Computed values

Hf2Ta2CN3 (P-3m1) / PBEsol / min. optical phonon freq. at Γ (imag. as negative): 84.50 cm^-1
magnesium oxide, sodium dopant on a magnesium site (NaMg), 1 in 16 / PBEsol / substitution energy: 4.65 eV
Sr3Cu2AgZn3 (P-62c, hexagonal) / r²SCAN / D(E) averaged from about 0.4 eV below to about 0.4 eV above E_F: 0.566 states/eV per atom
Cu2WO5 (C2/m), P substituting for O (4-fold site), 1 in 20 / r²SCAN / substitution energy: 2.96 eV
InAl4PAs4 (Cm, monoclinic) / PET-OMAD-S+D3(BJ) (machine-learned potential) / Debye temperature from elastic constants: 340.9 K
Pd5Ag2Au (Cmmm, orthorhombic) / OFR2 / D(E) averaged from about 0.4 eV below to about 0.4 eV above E_F: 0.907 states/eV per atom
LaAl (Cmcm) / r²SCAN / volume: 26.6 A^3/atom
KHClI (Pm, monoclinic), sodium dopant on a potassium site (NaK), 1 in 8 / DD-PBE0 / calculated maximum gap around the Fermi energy: 6.770 eV / calculated E_LUMO − E_HOMO: 6.770 eV
1T-titanium disulfide (P-3m1, trigonal), antimony dopant on a sulfur site (SbS), 1 in 18 / rVV10 / D(E) averaged from about 0.4 eV below to about 0.4 eV above E_F: 0.404 states/eV per atom
silver indium sulfide (Pna21, orthorhombic) / HSE06 / lattice parameter along the a axis: 7.067 angstrom / unit-cell parameter b: 8.327 angstrom / c lattice constant: 6.746 angstrom / calculated density: 4.798 g/cm³ / average nearest-neighbour interatomic distance: 2.495 angstrom / mean bond length at the S site for 4-fold coordination: 2.527 angstrom [observed: a = 6.997, b = 8.273, c = 6.694 Å (diffraction, on the paper's own axes); AgInS2 (chalcopyrite, I-42d): density 4.97 g/cm³]
MgZr3Pd12 (P4/mmm), neutral C interstitial, 32-atom cell / MS1 / D(E) averaged from about 0.4 eV below to about 0.4 eV above E_F: 0.389 states/eV per atom
TaNbS4 (P2/m, monoclinic) / HSE06+D3(BJ) (remark: doubtful: it includes the strain energy of another functional's geometry) / excess enthalpy over a mechanical mixture of R-3m TaS2 and R-3m NbS2: -2.721 meV/atom
In12Ga3SiN14 (I-4, tetragonal) / r²SCAN / lattice parameter along the a axis: 7.862 angstrom / c lattice constant: 14.81 angstrom
Mn2Cr3AlS8 (R-3m, rhombohedral), neutral manganese-on-chromium antisite (MnCr), 28-atom cell / HSE06 / calculated maximum gap around the Fermi energy: 1.046 eV / calculated E_LUMO − E_HOMO: 0.000 eV / total spin moment per cell: 1 μB / max. atomic spin moment m_s: 4.413 μB
ZrTiPt2Si2(010) surface (Pmc21, orthorhombic), 7.4 Å film / HSE06 / work function: 3.93 eV
Ca4HfNb3N8 (R-3m, rhombohedral), neutral nitrogen-site vacancy (VN) (next to 3 Ca and 3 Nb), 32-atom cell, from the pure elements / HSE06 (remark: doubtful: it includes the strain energy of another functional's geometry) / energy of formation: 3.02 eV
HfAgCuIn (F-43m), (110) surface, 6.9 Å film / optB88-vdW / work function: 4.69 eV
V6TeSe3 (Amm2) / r²SCAN+D3(BJ) / D(E) averaged from about 0.4 eV below to about 0.4 eV above E_F: 0.727 states/eV per atom / excess enthalpy over a mechanical mixture of I4/mmm V3Te2 and I4/mmm V3Se2: 7.420 meV/atom
Ge4SiC (I-4m2, tetragonal), neutral native silicon interstitial (Si_i), 30-atom cell / GFN1-xTB (tight binding) / D(E) averaged from about 0.4 eV below to about 0.4 eV above E_F: 0.063 states/eV per atom
LiH3S2 (C2/m, monoclinic) / r²SCAN+D3(BJ) / formation energy: -0.54 eV/atom
InGeS3 (C2/m, monoclinic), sheet, 2 layers / HSE06+D3(BJ) / electron affinity χ: 4.53 eV
RbAgPtF6 (P312), O substituting for F, 5.56% O / DD-r²SCANH / calculated E_LUMO − E_HOMO: 5.656 eV / total spin moment per cell: 1 μB / max. atomic spin moment m_s: 0.662 μB
strontium peroxide (Cmcm, orthorhombic), sodium dopant on a strontium site (NaSr), 1 in 16 / r²SCAN / total spin moment per cell: 1 μB / max. atomic spin moment m_s: 0.179 μB
LaAlSiO5 (C2/c) / PBEsol / volume: 11.4 A^3/atom